Task: estimate the DFT-r2SCAN result for H<sub>4</sub>FeO<sub>2</sub>Cl<sub>2</sub> (No. 12) (-1.5% [001] uniaxial strain).
Answer: net moment 0.44 μB/atom
Measurements on unstrained H4FeO2Cl2 (C2/m) find a saturation moment per atom of 0.4722 μB (in a saturating field, 4 K, static-field magnetization).